InGaSSe (space group P-6m2)
functional: PBE+D3(BJ)
atomic volume: 25 Å³/atom

RuVO4 (space group Cmmm), +1.5% biaxial strain in the (001) plane
functional: PET-OMAD-S (machine-learned potential)
atomic volume: 10 Å³/atom

Pb2SSe (space group R-3m), +2.4% biaxial strain in the (10-10) plane
functional: DFT-PBE
strain energy: 8.256 meV atom⁻¹
mean biaxial stress (tension positive): 1.890 GPa

SnGeN2 (space group Ima2)
functional: DFT-PBE
remark: doubtful: the differences between the cells may be largely numerical noise or rounding
effective mass of electrons: 0.27 m_0

EuS (space group Fm-3m)
functional: DFT-PBEsol
lattice constant a: 5.713 angstrom
ρ_calc: 6.554 g/cm³
mean nearest-neighbour distance: 2.857 angstrom
measured: a = 5.969 Å (rock salt), density 5.7 g/cm³ (cubic)

cubic SrTiO3, starting from the Pm-3m structure
functional: AM05
atomic volume: 12 Å³/atom
measured: volume 11.91 Å³/atom (diffraction)

GaAl3N4 (space group P3m1), -0.5% biaxial strain in the (0001) plane
functional: PET-MAD-S 1.6 (machine-learned potential)
atomic volume: 11 Å³/atom

Ba3SnO4, sheet, uniaxial strain of -1% parallel to the shortest primitive vector
functional: HSE06@PBE
remark: doubtful
electron affinity χ: 3.0 eV

orthorhombic SrGd2Nb2O9 (space group Cmc21)
functional: PBE+U
lattice constant a: 24.93 angstrom
unit cell dimension b: 5.587 angstrom
lattice parameter c: 5.719 angstrom

tetragonal Hg2GeSe4 (space group I-4), +1% (100) biaxial strain
functional: DFT-PBEsol
calculated minimum direct band gap: 0.306 eV
measured: unstrained Hg2GeSe4 (I-4): optical gap 1.17 eV (at an unstated temperature, by diffuse reflectance)

tetragonal Li2VSe2 (space group P-4m2)
functional: DFT-r2SCAN
remark: doubtful: it includes the strain energy of another functional's geometry
formation energy from the elements: -1.1 eV/atom

rhombohedral ZnGeN2 (space group R3m), +0.8% (0001) biaxial strain
functional: DFT (LDA)
strain energy: 1.612 meV atom⁻¹
mean biaxial stress (tension positive): 3.026 GPa

orthorhombic Ga2AlAsSb2 (space group Imm2)
functional: DFT-PBEsol
formation energy from the elements: -0.2 eV/atom

AgAl5Se8 (space group F-43m), -4.5% biaxial strain in the (001) plane
functional: mBJ
effective mass of electrons: 0.25 m_0

tetragonal ScCu2 (space group I4/mmm), at a pressure of 5 GPa
functional: RPBE
atomic volume: 15 Å³/atom

VW3S2Se6 (space group Pm)
functional: GFN1-xTB (tight binding)
remark: without LO-TO splitting
highest optical phonon frequency at Γ: 419 cm^-1